Calculated properties

- SnGe (space group Imm2): optB88-vdW ΔH<sub>f</sub> 0.04 eV/atom
- rocksalt CsH (space group Fm-3m): PBEsol G<sub>H</sub> 7.49 GPa, VRH Young's modulus 18.02 GPa, C<sub>11</sub> 26.25 GPa, C<sub>12</sub> 2.01 GPa, C<sub>44</sub> 5.37 GPa
- WCa<sub>2</sub>N<sub>2</sub> (space group C2/m), (100) biaxial strain, ε = +3%: SevenNet-0 (machine-learned potential) average volume per atom 17.4 Å^3/atom
- SnSi6C7 (space group I-4m2): PBE theoretical direct band gap 1.097 eV
- cubic perovskite MgKF<sub>3</sub>: LDA theoretical E<sub>gap</sub> 6.63 eV
- Zn2Ta2CrO8 (space group C2/c): r²SCAN largest atomic spin magnetic moment 3.670 Bohr magnetons
- K<sub>3</sub>Rb<sub>2</sub>Cl<sub>5</sub> (space group C2/m), (001) biaxial strain, ε = +1%: PBEsol energy relative to the unstrained structure 0.169 meV atom⁻¹, average in-plane normal stress (+ tensile, − compressive) 0.341 GPa
- Pb2SnI6 (space group P-3m1), +3% biaxial strain in the (0001) plane: rVV10 energy relative to the unstrained structure 6.028 meV atom⁻¹, average in-plane normal stress (+ tensile, − compressive) 0.742 GPa
- MgSiO<sub>3</sub> ilmenite, (0001) biaxial strain, ε = +1.5%: PBEsol energy relative to the unstrained structure 6.277 meV atom⁻¹, average in-plane normal stress (+ tensile, − compressive) 7.844 GPa
- anatase-type ZrO2 (space group I41/amd), -1.5% biaxial strain in the (001) plane: PET-OMat-S (machine-learned potential) average volume per atom 14.4 Å^3/atom; vs measured: unstrained ZrO2 (P21/c): volume 11.73 Å³/atom (298 K, diffraction)
- Mn<sub>2</sub>SrAs<sub>2</sub> (space group P-3m1), spin-polarized, FM: LDA density of states within about 0.4 eV of the Fermi energy 0.769 states/eV per atom, spin polarization near the Fermi level 9.25 %, largest atomic spin magnetic moment 1.865 Bohr magnetons; vs measured: Mn2SrAs2 (trigonal CaAl2Si2-type, P-3m1): ordered moment 3.6 μB (for Mn, neutron diffraction)
- Ti<sub>4</sub>TaSc (space group F-43m): PBEsol density of states within about 0.2 eV of the Fermi energy 1.676 states/eV per atom, spin polarization near the Fermi level -0.19 %, largest atomic spin magnetic moment 0.835 Bohr magnetons
- SnO<sub>2</sub> (space group P4<sub>2</sub>/nmc): HSE06 theoretical E<sub>gap</sub> 2.10 eV; vs measured: SnO2 (rutile, P42/mnm): band gap 3.5 eV
- cubic NbSrO<sub>3</sub>, uniaxial [110] strain of -0.5%: PBE density of states within about 0.2 eV of the Fermi energy 0.251 states/eV per atom, energy relative to the unstrained structure 0.198 meV atom⁻¹, uniaxial stress (tension positive) -0.875 GPa
- Cu<sub>3</sub>HfO<sub>4</sub> (space group P2/m), under 1.5 GPa: PBEsol average volume per atom 12.0 Å^3/atom
- WMoS<sub>4</sub> (space group P-6m2), (0001) biaxial strain, ε = +1.6%: rev-vdW-DF2 theoretical direct band gap 1.340 eV; vs measured: unstrained WMoS4 (alloy, P63/mmc): smallest direct gap 1.85 eV (photoluminescence)